Computed values

Compound & Space group & Case & observed & Functional & Remark & Result \\
\hline
ZnNa2SiSe4 & #121 & - & - & MACE-MPA-0 (machine-learned potential) & without LO-TO splitting & highest zone-center phonon frequency 401 cm-1 \\
lanthanum oxytelluride & #164 & - & La2O2Te (I4/mmm): volume 22.13 Å³/atom (diffraction) & r2SCAN meta-GGA & - & volume 22.7 Å³/atom \\
MoW2NbSi8 & #65 & - & - & PET-OMat-S (machine-learned potential) & - & shear modulus (Hill average) 153.1 GPa; Young's modulus (Hill average) 365.9 GPa; Poisson's ratio (Hill average) 0.195; longitudinal speed of sound in a polycrystal 7.217 km/s; transverse speed of sound in a polycrystal 4.442 km/s; elastic Debye temperature 606.4 K \\
YInS3 & Cmc21 & - & - & HSE06+D3(BJ) & - & calculated smallest direct gap 2.822 eV; hole mass (harmonic mean over directions) 0.563 m_e; shear modulus (Hill average) 18.32 GPa; Young's modulus (Hill average) 48.04 GPa; Poisson's ratio (Hill average) 0.311 \\
Mg2AsI & #160 & - & - & DFT (PBEsol) & - & hole mass (harmonic mean over directions) 0.355 m_e \\
ZnWTi2 & #225 & - & - & r2SCAN meta-GGA & - & electron-phonon coupling constant λ 0.705; electrons' mean free path at 300 K 3.316 nm \\
PtZrBa2O6 & #225 & - & - & DFT (PBEsol) & - & lowest optical phonon at the zone centre (negative if imaginary) 113.7 cm⁻¹; mean electronic relative permittivity 6.010; mean lattice thermal conductivity at 300 K 7.977 W/(m K); mean lattice thermal conductivity at 300 K with a single isotope of each element 8.035 W/(m K); long-wavelength refractive index (mean over directions) 2.451; birefringence (extraordinary less ordinary index) 0.000 \\
Na2GeN2 & #139 & (100) plane strained biaxially by +1.5% & - & HSE06 hybrid DFT & - & lowest optical phonon at the zone centre (negative if imaginary) 98.91 cm⁻¹ \\
Sc2Na2SeTe3 & #5 & - & - & DFT (PBEsol) & - & static dielectric constant 11.0 \\
Zn3MgSe3Te & #156 & (11-20) plane strained biaxially by +0.5% & - & HSE06 hybrid DFT & - & calculated band gap 1.46 eV \\
molybdenum dinitride & #187 & biaxially strained by -3% in the (0001) plane, cell otherwise fixed & - & rVV10 & - & energy relative to the unstrained cell 39.57 meV/atom; mean in-plane stress, positive in tension -22.76 GPa \\
Ga2Ru3Mn & #164 & fixed MnNi3Ga2 cell & - & HSE06 hybrid DFT & - & lowest optical phonon at the zone centre (negative if imaginary) 165.9 cm⁻¹ \\
Ni2PtPdTe8 & #12 & - & - & r2SCAN+D3(BJ) & - & formation energy -0.31 eV/atom \\
InAg2NaCl6 & #146 & - & - & DFT (PBEsol) & - & static dielectric constant 9.0 \\
B2 InPd & - & uniaxial strain ∥ [111]: +2.25% & - & SOGGA & - & volume 17.1 Å³/atom \\
Rb4HCl2Br & #10 & uniaxial strain ∥ [100]: +1% & - & vdW-DF3-opt1 & - & volume 34.3 Å³/atom \\